Computed values

| Formula | Symmetry | Method | Result | expt. |
|---|---|---|---|---|
| L12 CrNi3 | Pm-3m, #221 | DFT (r2SCAN) | total magnetic moment per atom 0.56 μB/atom | - |
| Pt3In | P6_3/mmc, #194 | BEEF-vdW | volume 17.0 Å3/atom | Pt3In (Pm-3m): volume 15.86 Å³/atom (diffraction) |